Calculated properties

Within MACE-MPA-0 (machine-learned potential), Mg2SbAsO6 in Cmcm is found to have a heat of formation of -2.1 eV/atom.

Within SevenNet-0 (machine-learned potential), MnRuNiAl in F-43m (remark: without LO-TO splitting) is found to have a highest-frequency Γ mode without LO–TO splitting of 284 cm-1.

Within DFT-HSE06, t-HfO2 ((110)-plane biaxial strain: +3%) is found to have a calculated minimum vertical band gap of 6.294 eV. As measured, unstrained HfO2 (monoclinic, P21/c) has a smallest direct gap of 5.61 eV (powder, 300 K, diffuse reflectance).

Within DFT-r2SCAN, AsAuKRb in P21/m, No. 11 is found to have a calculated energy gap of 1.2 eV.